First-principles data

r2SCAN gives Sn₂Cu₃Au₃ (space group P-6m2, hexagonal) (+2% biaxial strain in the (0001) plane) a volume of 17.3 A^3/atom.
r2SCAN predicts that GaIn₂NAs₂ (space group P3m1, trigonal) has a volume of 22.2 A^3/atom.
LDA gives Pb2ZnCl6 (space group I4/mmm) a volume of 22.1 A^3/atom.
r2SCAN gives HgSO₄ (space group Pmn2₁, orthorhombic) a volume of 12.8 A^3/atom. In experiments on it, the volume is 12.59 Å³/atom (diffraction).
LDA gives Nb₂SSe₂Te (space group P3m1, trigonal) a volume of 21.1 A^3/atom.
GFN1-xTB (tight binding) predicts that TiS₂ (space group P-3m1, trigonal) (-2.4% uniaxial strain along [1-100]) (remark: doubtful: it relaxed to a cell whose proportions differ from the given one's by over 8%) has a volume of 17.1 A^3/atom. As measured, unstrained TiS2 (P-3m1) has a volume of 19.14 Å³/atom (diffraction).
PET-OMat-S (machine-learned potential) gives LuCrO3 (space group Pnma) (+1% biaxial strain in the (001) plane) (remark: not the ground state) a volume of 11.1 A^3/atom.
LDA predicts that Ga₂InAs₂Sb (space group P3m1, trigonal) (+1% biaxial strain in the (10-10) plane) has a volume of 26.2 A^3/atom.
SevenNet-0 (machine-learned potential) predicts that Mo₃HfN₄ (space group P2/m, monoclinic) has a volume of 10.4 A^3/atom.
PBEsol gives rock-salt YSe a volume of 23.0 A^3/atom. Experimentally, it has a volume of 23.76 Å³/atom (diffraction).
AM05 gives SnPb4Ge5 (space group I-4) a volume of 31.9 A^3/atom.
BLYP gives HfZr₂O₆ (space group I4/mmm, tetragonal) (at 1.5 GPa) a volume of 11.3 A^3/atom.
SevenNet-l3i5 (machine-learned potential) gives Ag₈Sb₃As (space group P4mm, tetragonal) a volume of 21.0 A^3/atom.
PBE gives V₂Ti₂Si₃Ge (space group Pm, monoclinic) (-2.4% uniaxial strain along [100]) a volume of 14.3 A^3/atom.
MACE-MPA-0 (machine-learned potential) gives Sn₂CdMgO₆ (space group R3, rhombohedral) (-1% biaxial strain in the (0001) plane) a volume of 12.4 A^3/atom.
MACE-MPA-0 (machine-learned potential) gives MgO (space group R-3m, rhombohedral) a volume of 9.7 A^3/atom. As measured, MgO (Fm-3m) has a volume of 9.35 Å³/atom (300 K, diffraction).